First-principles data

According to r²SCAN, CuAg3 [Pm-3m, no. 221] (remark: doubtful) has a density of states within about 0.2 eV of the Fermi level of 0.322 states/eV per atom. According to r2SCAN-L, TiRhCu2 [I4/mmm, no. 139] (under uniaxial strain of -1.5% in the [100] direction) has a density of states within about 0.2 eV of the Fermi level of 0.419 states/eV per atom and a mean Fermi velocity of 3.750 10⁵ m/s. At the r2SCAN-L level, SbBSe [R-3m, no. 166] (ε_biax = +4.5% in the (0001) plane, all other strains zero) shows a density of states within about 0.2 eV of the Fermi level of 0.149 states/eV per atom. According to r²SCAN, CoNi3 [P-6m2, no. 187] (ε_biax = +0.5% in the (0001) plane) has a density of states within about 0.2 eV of the Fermi level of 1.169 states/eV per atom, a mean Fermi velocity of 3.014 10⁵ m/s, a spin polarisation near the Fermi level of -76.11 %, a largest spin moment on one atom of 1.998 μB, an energy relative to the unstrained cell of 0.814 meV/atom and a mean in-plane stress, positive in tension of 2.318 GPa. In experiments on unstrained CoNi3 (alloy, Fm-3m), the ordered moment is 1.9 μB (for Co, neutron diffuse scattering). At the r2SCAN+rVV10 level, Nd2FeCrO6 [P4/mmm, no. 123] shows a density of states within about 0.2 eV of the Fermi level of 1.208 states/eV per atom, a spin polarisation near the Fermi level of 80.79 % and a largest spin moment on one atom of 3.695 μB. According to PBEsol, Ti2Fe7 [Fmmm, no. 69] (remark: doubtful) has a density of states within about 0.2 eV of the Fermi level of 1.070 states/eV per atom. According to LDA, VCu2 [Immm, no. 71] has a density of states within about 0.2 eV of the Fermi level of 0.700 states/eV per atom and a mean Fermi velocity of 2.700 10⁵ m/s. At the N12 level, β-WB [Cmcm] shows a density of states within about 0.2 eV of the Fermi level of 0.407 states/eV per atom and a mean Fermi velocity of 6.441 10⁵ m/s. At the PBEsol level, HfMo2N2 [Immm, no. 71] shows a density of states within about 0.2 eV of the Fermi level of 0.469 states/eV per atom. According to rVV10, Ta5Cr3 [P4/mmm, no. 123] (in the Ta5Mo3 lattice) has a density of states within about 0.2 eV of the Fermi level of 1.282 states/eV per atom. At the HSE06 level, TiAu4 [I4/m, no. 87] (ε_biax = +2% in the (001) plane, all other strains zero) (remark: doubtful: the average over energy may be far from the value at the Fermi level itself, and can even change the other way) shows a density of states within about 0.2 eV of the Fermi level of 0.321 states/eV per atom. According to WC, LuAl2 [P6/mmm, no. 191] has a density of states within about 0.2 eV of the Fermi level of 0.372 states/eV per atom and a mean Fermi velocity of 6.275 10⁵ m/s.